Calculated properties

According to r2SCAN, 3C-BaRuO<sub>3</sub> has a J<sub>s</sub> of 0.40 T and a spin polarization at E<sub>F</sub> of -58 %. Experiment gives BaRuO3 (Pm-3m) a saturation moment per atom of 0.16 μB (3C cubic perovskite). According to r²SCAN+U, K4 O10 U3 (Cmmm) has a J<sub>s</sub> of 0.041 T. According to r2SCAN, Nb1 Ni8 Pt3 (P3m1) has a J<sub>s</sub> of 0.37 T and a spin polarization at E<sub>F</sub> of -34 %. According to r2SCAN, La2 N6 Pu1 U1 (P2<sub>1</sub>/c) has a J<sub>s</sub> of 0.15 T. At the r2SCAN level, Ba1 Ca4 Sr2 (P3m1) shows a J<sub>s</sub> of 0.001 T and a spin polarization at E<sub>F</sub> of -17 %. At the r²SCAN+U level, In1 Ni2 O6 Sn1 (R3) shows a J<sub>s</sub> of 0.32 T and a spin polarization at E<sub>F</sub> of 100 %. At the r2SCAN level, As1 O5 Pu1 Tl1 (C2/c) shows a J<sub>s</sub> of 0.35 T. According to r²SCAN+rVV10, Na2NpI8 (C2/m) has a J<sub>s</sub> of 0.058 T and a spin polarization at E<sub>F</sub> of 78 %. According to r²SCAN+rVV10, Ge1 La6 Se4 (Cmcm) has a J<sub>s</sub> of 0.064 T and a spin polarization at E<sub>F</sub> of 3 %. According to r2SCAN, Fe1 N1 Ni2 Pd1 (P4/mmm) has a J<sub>s</sub> of 0.92 T and a spin polarization at E<sub>F</sub> of -61 %. According to r2SCAN, Au1 Fe2 Ni1 (P4mm) has a J<sub>s</sub> of 1.46 T and a spin polarization at E<sub>F</sub> of -54 %. According to r²SCAN+rVV10, 1T-Gd<sub>2</sub>CBr<sub>2</sub> has a J<sub>s</sub> of 1.34 T. According to r2SCAN, Pa3UO8 (R-3m) has a J<sub>s</sub> of 0.36 T and a spin polarization at E<sub>F</sub> of 92 %. At the r²SCAN+U level, Cl6 K2 Na1 Np1 (P2<sub>1</sub>/c) shows a J<sub>s</sub> of 0.16 T. According to r²SCAN+U, Cl8 K2 Pb1 Pu1 (P2/m) has a J<sub>s</sub> of 0.11 T. According to r²SCAN+rVV10, Sb1 Sr1 Y1 (I4/mmm) has a J<sub>s</sub> of 0.087 T and a spin polarization at E<sub>F</sub> of 46 %. At the r2SCAN level, Cs6NbF12 (R-3) shows a J<sub>s</sub> of 0.021 T and a spin polarization at E<sub>F</sub> of -100 %. At the r²SCAN+U level, Co3 F4 O2 (P-1) shows a J<sub>s</sub> of 0.12 T and a spin polarization at E<sub>F</sub> of 100 %. According to r²SCAN+rVV10, Tl3MnPu2Se6 (C2/m) has a J<sub>s</sub> of 0.49 T and a spin polarization at E<sub>F</sub> of 100 %. At the r2SCAN level, Ba2LaIrO6 (R-3) shows a J<sub>s</sub> of 0.15 T and a spin polarization at E<sub>F</sub> of -100 %. At the r2SCAN level, Fe2 W1 (Fd-3m) shows a J<sub>s</sub> of 1.51 T and a spin polarization at E<sub>F</sub> of 16 %. At the r2SCAN level, NbNi14Cu (P4/mmm) shows a J<sub>s</sub> of 0.48 T and a spin polarization at E<sub>F</sub> of -69 %. According to r²SCAN+rVV10, Br6 Pa1 Tl2 (P2<sub>1</sub>/c) has a J<sub>s</sub> of 0.037 T. At the r2SCAN level, Ni3 Zn1 (Pmmn) shows a J<sub>s</sub> of 0.39 T and a spin polarization at E<sub>F</sub> of -64 %. According to r2SCAN, Ag2 Cr2 S6 V1 (C2/m) has a J<sub>s</sub> of 0.37 T. According to r²SCAN+U, K2 Li1 Mn1 O4 (C2/m) has a J<sub>s</sub> of 0.20 T. According to r²SCAN+U, Cs<sub>2</sub>Ni(SO<sub>4</sub>)<sub>2</sub>·6H<sub>2</sub>O (P2<sub>1</sub>/c) has a J<sub>s</sub> of 0.065 T. At the r2SCAN level, MnV3Se6 (R3) shows a J<sub>s</sub> of 0.57 T and a spin polarization at E<sub>F</sub> of 100 %. According to r2SCAN, Cr1 Ru5 Zr6 (Immm) has a J<sub>s</sub> of 0.11 T and a spin polarization at E<sub>F</sub> of -54 %. At the r2SCAN level, B1 Fe4 Gd1 (P6/mmm) shows a J<sub>s</sub> of 0.20 T and a spin polarization at E<sub>F</sub> of -19 %. According to r2SCAN, La5 Pt1 Zn4 (P4/mmm) has a J<sub>s</sub> of 0.009 T and a spin polarization at E<sub>F</sub> of 1 %. At the r²SCAN+U level, double perovskite Ba<sub>2</sub>MnReO<sub>6</sub> shows a J<sub>s</sub> of 0.34 T and a spin polarization at E<sub>F</sub> of -100 %. Experimentally, Ba2MnReO6 (Fm-3m) has a saturation moment per atom of 0.391 μB.